Simulation summary

PET-MAD-S 1.6 (machine-learned potential) gives Pb5C3Ge2 (P3m1) a minimum optical phonon frequency ω_min at the Γ point (imaginary modes negative) of 13.90 cm-1.
rVV10 predicts that KScTi2O6 (Amm2) has a computed energy band gap of 2.4 eV.
GGA-PBEsol predicts that K2O6BrCl (R3m) (+3.6% uniaxial strain along [1-100]) has a computed energy band gap of 4.3 eV.
r²SCAN predicts that AuCu3-type ScIn3 (under biaxial strain of -0.5% in the (111) plane) has a computed energy band gap of 0.0 eV.
As measured, AuZn (Pm-3m) at ambient pressure has a volume of 15.58 Å³/atom (diffraction). PET-MAD-S 1.6 (machine-learned potential) predicts that B2 AuZn (Pm-3m) (at 10 GPa) has a cell volume per atom of 14 Å³/atom.
r2SCAN+rVV10 gives a sheet of GaTe (-1% biaxial strain in its plane) an average electron effective mass of 0.28 m_0.
DFT-LDA predicts that Ti2NbS2Se4 (P3m1) (lattice fixed to that of Ti2VS2Se4) has a density of states within about 0.2 eV of the Fermi energy of 0.431 states/eV per atom.
GGA-PBE predicts that Fe8Ni4P5 (I4/m) has a cell volume per atom of 11 Å³/atom.
DFT-LDA gives CsPbBr2Cl (P4/mmm) (-2% biaxial strain in the (110) plane) a strain perpendicular to the (110) plane of 2.092 %.
GFN1-xTB (tight binding) predicts that ordered In0.5Al0.5P (P3m1) has an elastic modulus C44 of 22.39 GPa, a Hill-averaged Poisson ratio of 0.315, a calculated Vickers hardness (empirical relation) of 4.371 GPa, a polycrystalline P-wave velocity of 5.492 km/s, a transverse sound velocity vt of the polycrystalline aggregate of 2.855 km/s and a Debye temperature derived from elastic moduli of 330.6 K.
GGA-PBEsol gives In2GaAlO6 (P-6m2) (under biaxial strain of +0.5% in the (0001) plane) a computed energy band gap of 1.5 eV.
rev-vdW-DF2 predicts that diamond (C) has an energy relative to the P63/mmc phase of 40.81 meV/atom.
GGA-PBEsol predicts that Zn6Bi3As (R-3m) has a cell volume per atom of 25 Å³/atom.
In the lab, unstrained GeS (amorphous) shows a density of 3.31 g/cm³ (red-brown form, specific gravity). GGA-PBEsol predicts that GeS (R3m) (uniaxial [0001] strain of +2%) has a lattice parameter a of 3.745 Å, a cell parameter along the c axis of 9.661 Å, a density ρ of 4.445 g/cm3, a mean nearest-neighbour (NN) spacing of 2.543 Å, a d_min(Ge–first shell) of 2.543 Å and a mean lateral strain ε_lat of -0.415 %.
DFT-LDA predicts that Sn3NiTe4 (R3m) has a density of states within about 0.2 eV of the Fermi energy of 0.552 states/eV per atom.
HSE06@PBE predicts that ZrRuN2 (R-3m) (under +2.4% shear between [0001] and [1-100]) has a computed energy band gap of 1.6 eV.
GGA-PBEsol gives ordered MoS0.5Se1.5 (P-6m2) (-1.5% equibiaxial strain in (0001), other strain components zero) a computed energy band gap of 0.4 eV.
GGA-PBE gives ordered Hf0.25Ti0.75N (P4/mmm) (under biaxial strain of -0.5% in the (001) plane) a strain perpendicular to the (001) plane of 0.218 %.
GGA-PBEsol gives BaS3 (P-421m) (remark: without LO-TO splitting) a highest phonon wavenumber at q = 0 (without LO–TO splitting) of 456 cm-1.
PET-OMat-S (machine-learned potential) predicts that ZrNi4Zn (F-43m) has a cell volume per atom of 13 Å³/atom.
revPBE predicts that Li2Ga (P63/mmc) has a density of states within about 0.2 eV of the Fermi energy of 0.358 states/eV per atom.
RPBE gives Hf4Zr2C3N3 (Cm) (under biaxial strain of +1.2% in the (010) plane) a computed energy band gap of 0.0 eV.
PET-OMat-S (machine-learned potential) gives RuCo2NiSi8 (P2/m) (+1% biaxial strain in the (001) plane) an elastic strain energy of 2.044 meV/atom and a direction-averaged in-plane stress σip (positive for tension) of 2.470 GPa.
As measured, GaN (P63mc) has a formation enthalpy of -37.7 kcal/mol (standard heat of formation extracted from N2 equilibrium pressure curve, equilibrium N2 pressure). DFT-LDA predicts that NaCl-type GaN has a ΔEf of -0.4 eV atom⁻¹.
GGA-PBE predicts that Na5LiS6 (Amm2) has a minimum optical phonon frequency ω_min at the Γ point (imaginary modes negative) of -71.94 cm-1 and a one-third of the trace of the high-frequency dielectric tensor of 3.871.
GGA-PBE gives CsBiF6 (R-3) (+0.5% biaxial strain in the (0001) plane) a strain perpendicular to the (0001) plane of -0.212 %.
GGA-PBEsol predicts that Zn3S2Se (P3m1) has a cell volume per atom of 20 Å³/atom.
rigid-ion Morse (force field) predicts that Cu2ZnSnO4 (P-3m1) (remark: without LO-TO splitting) has a highest phonon wavenumber at q = 0 (without LO–TO splitting) of 1012 cm-1.
PET-MAD-S 1.6+D3(BJ) (machine-learned potential) gives ordered WS1.5Te0.5 (P-3m1) (P3m1 atomic arrangement with 5% mixed pairs) a K0 of 59 GPa.
GGA-PBEsol gives In2Al2S3Se (Pm) (under biaxial strain of -0.75% in the (010) plane) (remark: doubtful) an average electron effective mass of 0.39 m_0.
GGA-PBEsol gives TiTaNbCo9 (P4mm) (under biaxial strain of -1.5% in the (110) plane) a strain perpendicular to the (110) plane of 1.019 %.
GGA-PBEsol gives RbLuSe2 (R-3m) (uniaxial [0001] strain of -1.5%) a computed energy band gap of 1.8 eV.